DFT results

## Ge2 Ru7 Si5 (space group No. 123), Ga-for-Si substitution (site 2 of 3), 10% Ga
r2SCAN meta-GGA results
lattice constant a: 2.941 Å
lattice parameter c: 20.69 Å
average of the 8 shortest interatomic distances from the doping site: 2.569 Å
change in cell volume per atom: 0.367 %

## L12 TiAl3 (space group Pm-3m), Cd substituting for Ti, 1 in 8
r2SCAN meta-GGA results
lattice constant a: 3.981 Å
average of the 12 shortest interatomic distances from the doping site: 2.854 Å
change in cell volume per atom: 1.913 %

## ilmenite-type calcium stannate, P-for-O substitution, 1 in 24
HSE06 hybrid DFT results
lattice constant a: 5.540 Å
lattice parameter c: 15.55 Å
average of the 4 shortest interatomic distances from the doping site: 2.566 Å
change in cell volume per atom: 3.326 %

## gold thallium antimonide AuTlSb (space group No. 33), In-for-Tl substitution (site 2 of 2), 1 in 8
r2SCAN meta-GGA results
lattice constant a: 6.640 Å
unit-cell edge length b: 14.54 Å
lattice parameter c: 6.615 Å
average of the 4 shortest interatomic distances from the doping site: 2.907 Å
change in cell volume per atom: -0.719 %

## S1 Te7 W4 (space group No. 8)
r2SCAN+rVV10 results
lattice constant a: 28.91 Å
unit-cell edge length b: 3.489 Å
lattice parameter c: 6.037 Å

## Al8 As3 P5 (space group No. 8), Si-for-P substitution (site 3 of 4), 1 in 10
r2SCAN meta-GGA results
lattice constant a: 12.97 Å
unit-cell edge length b: 7.805 Å
lattice parameter c: 6.819 Å
average of the 4 shortest interatomic distances from the doping site: 2.441 Å
change in cell volume per atom: 0.849 %

## In2 Sb4 Se4 Te5 (space group No. 8)
r2SCAN+D3(BJ) results
lattice constant a: 20.04 Å
unit-cell edge length b: 4.155 Å
lattice parameter c: 13.87 Å
ρ: 6.175 g cm⁻³
average nearest-neighbor distance ⟨d_NN⟩: 2.870 Å
conventional-cell β: 128.9 deg

## titanium trisulfide (TiS3) (space group No. 11), Y-for-Ti substitution, 1 in 8
r2SCAN+D3(BJ) results
lattice constant a: 5.018 Å
unit-cell edge length b: 3.444 Å
lattice parameter c: 8.918 Å
average of the 8 shortest interatomic distances from the doping site: 2.744 Å
change in cell volume per atom: 3.857 %

## Cd2Zn2STe3 (space group Amm2)
r2SCAN meta-GGA results
lattice constant a: 4.368 Å
unit-cell edge length b: 8.634 Å
lattice parameter c: 12.42 Å

## Ag1 Li1 O4 S1 (space group No. 82)
r2SCAN meta-GGA results
lattice constant a: 5.079 Å
lattice parameter c: 7.496 Å

## orthorhombic iron disilicide
GGA-PBEsol results
lattice constant a: 9.783 Å
unit-cell edge length b: 7.708 Å
lattice parameter c: 7.745 Å
experimental value: a = 9.863, b = 7.791, c = 7.833 Å (diffraction, on the paper's own axes)

## lithium zinc chloride LiZnCl3 (space group No. 36), Cu-for-Zn substitution, 1 in 6
r2SCAN+D3(BJ) results
lattice constant a: 3.704 Å
unit-cell edge length b: 18.77 Å
lattice parameter c: 6.082 Å
average of the 4 shortest interatomic distances from the doping site: 2.257 Å
change in cell volume per atom: -0.940 %